DFT results

Ni2ZrAl [Fm-3m], (331) surface, no spin; r2SCAN; WF 3.64 eV
Cu<sub>16</sub>Mg<sub>7</sub>TiSn<sub>8</sub>Te<sub>32</sub> [I-42m]; r2SCAN+rVV10; formation energy -0.34 eV per atom
CdZn<sub>2</sub>O<sub>3</sub> [Cc]; r2SCAN; conduction-band density of states effective mass 0.13 m_0; valence-band DOS effective mass 2.93 m_0; smallest splitting between the lowest and next conduction bands near the conduction band minimum 4.54 eV; electron effective mass in the lightest direction 0.13 m_0; effective electron mass m<sub>n</sub>* in the direction of largest mass 0.14 m_0; abs(E<sub>c</sub>↑ − E<sub>c</sub>↓) 0.00 eV
Zr<sub>2</sub>ZnGa<sub>2</sub> [P4/mbm]; r2SCAN; B<sub>0</sub> 118 GPa
ThSi2-type YSi2 [I41/amd], (105) surface; the study of adsorption in BEEF-vdW (on RPBE's structures); standard deviation of the oxygen adsorption energy over the BEEF-vdW ensemble 0.39 eV
Ti<sub>2</sub>AlN [P6<sub>3</sub>/mmc], pH: 7; a Pourbaix diagram (r2SCAN, with tabulated energies of ions and oxides); Gibbs free energy relative to the stable Pourbaix phases at 1.23 V and pH 7 5.63 eV per atom; mole fraction of constituent elements other than O and H leached or evolved as gas at 1.23 V, pH 7 25 %; volume ratio of oxygen-containing solid products to the parent phase at pH 7 and 1.23 V 2.1
TiSnO<sub>4</sub> [Cmmm]; r2SCAN; mass density 5.67 g/cc; E<sub>compound</sub> − E<sub>competing</sub> phases 25 meV atom⁻¹; E<sub>coh</sub> 5.79 eV per atom
AgCd<sub>2</sub>AlS<sub>4</sub> [Pmn2<sub>1</sub>]; HSE06; volume per atom 23.5 Å³ per atom
Sc<sub>3</sub>MoN<sub>4</sub>(100) surface [I-43m]; r2SCAN; valence band maximum below the vacuum level 2.88 eV
Sr3Ga3SbSi2O14 [P321], (10-10) surface; r2SCAN; valence band maximum below the vacuum level 6.08 eV
double perovskite barium manganese tungstate; r2SCAN+U; largest atomic magnetic moment 4.24 μ_B; μ_0M_s 0.00 T; energy of the lowest non-ferromagnetic order relative to the ferromagnetic state -8 meV per magnetic atom; vs experiment: ordered moment = 4.5 μB (cubic double perovskite, for Mn, 2 K, neutron powder diffraction)
hcp lanthanum [P6<sub>3</sub>/mmc], no spin; r2SCAN; volume per atom 38.0 Å³ per atom; vs experiment: La (Fm-3m): volume = 37.03 Å³/atom (diffraction)
In2Te3 [P-3m1], (0001) surface; r2SCAN+rVV10; surface energy 0.16 J m-2
Mo<sub>2</sub>In(01-11) surface [P-3m1]; RPBE; RPBE adsorption energy of N -0.75 eV
SrZnO<sub>2</sub> (strontium zinc oxide) [Pnma]; G0W0 from r2SCAN (with r2SCAN's spin-orbit coupling added); calculated spin-orbit-corrected G0W0 minimum direct gap 4.47 eV; calculated difference between the direct and fundamental band gaps (G0W0+SOC) 0.00 eV
Ag2CdGeSe4 [I-4]; r2SCAN+rVV10; formation energy -0.34 eV per atom